{"compound": "ZrSiCSn", "space_group": "P3m1", "system": "on the lattice of PbSiCSn", "method": "rev-vdW-DF2", "density of states within about 0.4 eV of the Fermi level [states/eV per atom]": 0.596}
{"compound": "Zn2MgS3", "space_group": "Cc", "method": "GGA-PBEsol", "mean electron effective mass [electron masses]": 0.19}
{"compound": "ReMoS2Se2", "space_group": "P-6m2", "system": "+0.8% biaxial strain in the (0001) plane", "method": "PBE+D3(BJ)", "lattice constant a [Å]": 3.178, "lattice constant c [Å]": 12.46, "density [g/cm³]": 7.683, "mean distance to the nearest neighbour [Å]": 2.471, "shortest distance from Se to its first shell of neighbours [Å]": 2.534, "longest distance from Se to its first shell of neighbours [Å]": 2.534}
{"compound": "alpha-Zn3P2", "space_group": "P42/nmc", "system": "-1% biaxial strain in the (001) plane", "method": "PET-OMat-S+D3(BJ) (machine-learned potential)", "energy relative to the unstrained cell [meV/atom]": 1.242, "mean in-plane stress, positive in tension [GPa]": -1.129}
{"compound": "TiSnPt2S8", "space_group": "C2/m", "method": "GGA-PBE", "hole mass (harmonic mean over directions) [m_e]": 0.861}
{"compound": "Al2In", "space_group": "I4/mmm", "system": "at 12 GPa", "method": "PET-OMAD-S (machine-learned potential)", "remark": "without LO-TO splitting", "highest zone-center phonon frequency [cm⁻¹]": 336}
{"compound": "Nb2BiAsS4", "space_group": "P-3m1", "method": "WC", "density of states within about 0.2 eV of the Fermi level [states/eV per atom]": 0.292}
{"compound": "Ga2Al2B3As7", "space_group": "I-4m2", "system": "+2.4% uniaxial strain along [100]", "method": "PET-MAD-S 1.6 (machine-learned potential)", "energy relative to the unstrained cell [meV/atom]": 4.986, "uniaxial stress, positive in tension [GPa]": 3.485}
{"compound": "BiInCu6", "space_group": "Pmm2", "system": "+3.6% biaxial strain in the (001) plane", "method": "SCAN", "computed band gap [eV]": 0.00}
{"compound": "WHfEuNaO6", "space_group": "F-43m", "method": "GGA-PBEsol", "volume [Å³ per atom]": 12.7}
{"compound": "hexagonal Li3Sb", "experiment": "volume 19.88 Å³/atom (diffraction)", "method": "PET-OMat-S (machine-learned potential)", "volume [Å³ per atom]": 19.8}
{"compound": "MgIr6Ga6", "space_group": "P6/mmm", "method": "SCAN", "density of states within about 0.4 eV of the Fermi level [states/eV per atom]": 0.618}
{"compound": "MnCoPt6", "space_group": "P4mm", "method": "GGA-PBEsol", "formation energy [eV per atom]": -0.17}
{"compound": "ScLiAg2Cl6", "space_group": "Fm-3m", "method": "GGA-PBE", "mean electron effective mass [electron masses]": 0.37}
{"compound": "NiPdGe2", "space_group": "Pmn21", "system": "+5.4% shear strain between [100] and [001]", "method": "GGA-PBE", "density of states within about 0.2 eV of the Fermi level [states/eV per atom]": 0.322}
{"compound": "Al2IrMn", "space_group": "P4/mmm", "system": "on the lattice of MnNiAl2", "method": "GGA-PBEsol", "mean distance to the nearest neighbour [Å]": 2.488, "mean distance from the Ir site to its 8 nearest neighbours [Å]": 2.488}
{"compound": "scheelite ThGeO4", "system": "-0.75% biaxial strain in the (001) plane", "experiment": "unstrained ThGeO4 (scheelite (α), I41/a): density 7.98 g/cm³ (directly measured density); unstrained ThGeO4 (scheelite type, I41/a): a = 5.145 Å (X-ray diffraction)", "method": "r²SCAN", "lattice constant a [Å]": 5.113, "lattice constant c [Å]": 11.64, "density [g/cm³]": 8.048, "mean distance to the nearest neighbour [Å]": 1.867, "shortest distance from Ge to its first shell of neighbours [Å]": 1.765, "longest distance from Ge to its first shell of neighbours [Å]": 1.765}
{"compound": "SiO2", "space_group": "P6422", "system": "-2.4% biaxial strain in the (0001) plane", "experiment": "unstrained SiO2 (P42/mnm): optical gap 8.75 eV (single crystal, 290 K, optical absorption threshold)", "method": "r²SCAN+rVV10", "computed smallest direct gap [eV]": 6.232}
{"compound": "In4NPAs2", "space_group": "I-4", "method": "GGA-PBEsol", "formation energy [eV per atom]": -0.10}
{"compound": "ZnY", "space_group": "Pm-3m", "system": "on the lattice of LaZn", "method": "PBEsol+SOC", "density of states within about 0.2 eV of the Fermi level [states/eV per atom]": 1.126, "mean Fermi velocity [10⁵ m/s]": 3.199}
{"compound": "CuSnO2", "system": "2D sheet", "method": "GGA-PBE", "remark": "doubtful", "density of states within about 0.2 eV of the Fermi level [states/eV per atom]": 0.234}
{"compound": "TiNb4N5", "space_group": "I4/mmm", "system": "+1% biaxial strain in the (100) plane, other dimensions held", "method": "r²SCAN", "computed band gap [eV]": 0.00}
{"compound": "GaY2N3", "space_group": "I4/mmm", "method": "PET-OMat-S (machine-learned potential)", "lowest optical phonon at the zone centre (negative if imaginary) [cm⁻¹]": -245.1}
{"compound": "wurtzite CdTe", "space_group": "P63mc", "experiment": "CdTe (F-43m): shear modulus 14.2 GPa, Young's modulus 36.5 GPa", "method": "GGA-PBEsol", "shear modulus (Hill average) [GPa]": 14.10, "Young's modulus (Hill average) [GPa]": 38.05, "elastic constant C11 [GPa]": 61.85, "elastic constant C12 [GPa]": 34.70, "elastic constant C13 [GPa]": 28.17}